DFT results

Crystal  Space group  Case  Theory  Remark  Result  measured
pyrite-type CdSe$_{2}$  -  -  GGA-PBEsol  -  volume 24.1 A^3/atom  -
SbNbO4  Cmmm  -  DFT-LDA  -  volume 13.0 A^3/atom  SbNbO4 (Pna21): volume = 13.47 Å³/atom (diffraction)
Ta2O5  Cmmm  +3% uniaxial strain along [001]  PET-OMat-S+D3(BJ) (machine-learned potential)  -  elastic strain energy 25.34 meV atom⁻¹; uniaxial stress σ (positive in tension) 18.55 GPa  -
IrPd$_{3}$  P-6m2, hexagonal  -  SevenNet-l3i5 (machine-learned potential)  without LO-TO splitting  ω$_{max}$(Γ) 204 cm-1  -
ordered HfSi$_{1.5}$Ge$_{2.5}$  R3m, rhombohedral  -  r2SCAN+rVV10  -  calculated minimum direct band gap 0.384 eV  -
ordered W$_{0.5}$Mo$_{0.5}$Se$_{2}$  -  nanosheet  GGA-PBEsol  -  average in-plane Young's modulus of the sheet 119.2 N/m  -
Hg$_{3}$Sb$_{2}$  Pn-3m, cubic  -  r²SCAN  doubtful  density of states N(E) averaged over approximately E$_{F}$ ± 0.2 eV 0.402 states/eV per atom  -
Ge$_{2}$SSe$_{3}$Sn$_{2}$  Pm, monoclinic  -3% isotropic strain within the (001) plane  rev-vdW-DF2  -  elastic strain energy 13.34 meV atom⁻¹; ⟨σ$_{∥}$⟩ (tension positive) -2.713 GPa  -
O$_{5}$SnW  I4mm, tetragonal  -  GGA-PBEsol  -  volume 18.6 A^3/atom  -
CaAg4Cd2Sn  R-3m  -  DFT-LDA  -  density of states N(E) averaged over approximately E$_{F}$ ± 0.2 eV 0.345 states/eV per atom  -
CdPbTe$_{2}$  P3m1, trigonal  at 2 GPa  GGA-PBE  -  volume 39.2 A^3/atom  -
AuInPd$_{6}$  P4/mmm, tetragonal  -  r²SCAN  -  volume 15.8 A^3/atom  -
MnPd2Sb  P4/mmm  no spin  PW91  -  calculated band gap 0.00 eV  -
N$_{2}$NbV  Pmm2, orthorhombic  -1% [100] uniaxial strain  GGA-PBE  -  density of states N(E) averaged over approximately E$_{F}$ ± 0.4 eV 0.183 states/eV per atom  -
Cd2SiGeAs4  I-4  -  GGA-PBEsol  doubtful: the gap is so narrow that the bands may be crossed or inverted  calculated minimum direct band gap 0.132 eV  -
thortveitite-type Mg$_{2}$O$_{7}$P$_{2}$  -  -0.8% isotropic strain within the (001) plane  PBE0@PBE  -  calculated minimum direct band gap 8.495 eV  -
wurtzite GaP  P6$_{3}$mc, hexagonal  -  GGA-PBE  -  cell length a 3.880 angstrom; c-axis lattice parameter 6.393 angstrom; density ρ 4.012 g/cm^3; average nearest-neighbor distance ⟨d$_{NN}$⟩ 2.381 angstrom  GaP (P63mc): a = 3.842, c = 6.335 Å (nanostructure, synchrotron X-ray diffraction); GaP (zincblende, F-43m): density = 4.13 g/cm³ (300 K)
Ir$_{3}$Nb  Pm-3m, cubic  -  optB88-vdW  -  density of states N(E) averaged over approximately E$_{F}$ ± 0.2 eV 0.415 states/eV per atom; Fermi-surface average of v$_{F}$ 5.920 10⁵ m/s; VRH shear modulus G 196.6 GPa; E$_{Hill}$ 487.8 GPa; elastic stiffness coefficient c$_{11}$ 513.8 GPa; elastic stiffness coefficient c$_{12}$ 213.5 GPa  -
Ga$_{6}$SSe$_{2}$Te$_{3}$  -  nanosheet, ε = +6% along the shortest lattice translation, zero transverse strain  GGA-PBE  -  average nearest-neighbor distance ⟨d$_{NN}$⟩ 2.530 angstrom; thickness between the outermost atoms 4.846 angstrom; distance from tellurium to the closest atom in its first coordination shell 2.675 angstrom; longest Te–neighbour distance in the first coordination sphere 2.704 angstrom  -
ordered Si$_{0.5}$Ge$_{0.5}$  P2$_{1}$/m, monoclinic  -  GFN1-xTB (tight binding)  -  m$_{h}$* (harmonic average over directions) 0.172 m_0  -
STi  F-43m, cubic  -  GGA-PBE  doubtful  net spin moment 0.36 μB per atom  -
GeHfO$_{8}$TiZr  I-4, tetragonal  -  SevenNet-0 (machine-learned potential)  -  bulk modulus K 203 GPa  -
Ga$_{2}$Ge$_{2}$Te$_{5}$  P-3m1, trigonal  +1.2% isotropic strain within the (0001) plane  rVV10  -  ⟨σ$_{∥}$⟩ (tension positive) 0.765 GPa  -
NiSe  P4$_{2}$/mmc, tetragonal  uniaxial strain ∥ [001]: +3%, transverse dimensions constant  r2SCAN+SOC  -  Fermi-surface average of v$_{F}$ 1.451 10⁵ m/s  -